DFT results

According to r2SCAN, PtAl₃ in #12 (remark: doubtful: it includes the strain energy of another functional's geometry) has a formation energy of -0.5 eV/atom.

At the LDA level, Cr₆AlSi in #200 (remark: doubtful: it includes the strain energy of another functional's geometry) shows a formation energy of -0.2 eV/atom.

At the PBE level, Sn₂GeSeTe₂ in #164 shows a formation energy of -0.3 eV/atom.

At the MEAM (force field) level, ε-Co in #213 shows a volume of 11 Å³/atom. In the lab, Co (Fm-3m) shows a volume of 11.17 Å³/atom (diffraction).

At the PBE+D3(BJ) level, Ti2S3Se in P3m1 shows a volume of 19 Å³/atom.

According to GLLB-SC, hexagonal GaP has a theoretical band gap of 2.3 eV. As measured, GaP (P63mc) has a band gap of 2.19 eV (nanostructure, film, 10 K, photoluminescence excitation).

According to vdW-DF-C09, MgGeO₂ in #156 has a hole mass (harmonic mean over directions) of 2.695 m_e.

At the PBEsol level, ZrO2 in P42/nmc (+2.4% uniaxial strain along [001], other dimensions held) (remark: without LO-TO splitting) shows a highest zone-center phonon frequency of 635 cm-1. Measurements on unstrained ZrO2 (tetragonal, P42/nmc) find a highest zone-centre phonon of 648 cm⁻¹ (powder, Raman spectroscopy).

According to revTPSS, Pd₃Cd₃Sb₂ in #6 (remark: doubtful: it includes the strain energy of another functional's geometry) has a formation energy of -0.3 eV/atom.

According to EAM (force field), FePt₂Ni in #10 has a volume of 13 Å³/atom.

According to PBEsol, LuYNi₂In in #38 ((100)-plane biaxial strain: +2%) has a volume of 20 Å³/atom.

According to PBE, ZrSiO₄ in #186 ((0001)-plane biaxial strain: +3%) has an energy relative to the unstrained cell of 16.02 meV/atom and a mean in-plane stress, positive in tension of 3.796 GPa.

According to PBE+D3(BJ), TaMoS₄ in #6 has a volume of 18 Å³/atom.

At the MACE-MPA-0 (machine-learned potential) level, ordered Ga₀.₅Al₀.₅Bi in #8 shows a shear modulus (Hill average) of 17.30 GPa, a Young's modulus (Hill average) of 45.93 GPa, a Poisson's ratio (Hill average) of 0.327, a longitudinal speed of sound in a polycrystal of 3.225 km/s, a transverse speed of sound in a polycrystal of 1.634 km/s and an elastic Debye temperature of 170.1 K.

At the PBE+D3 level, ZnHgSeTe in #25 shows a volume of 29 Å³/atom.

At the PBE level, NbTa in P4/mmm (remark: without LO-TO splitting) shows a highest zone-center phonon frequency of 182 cm-1.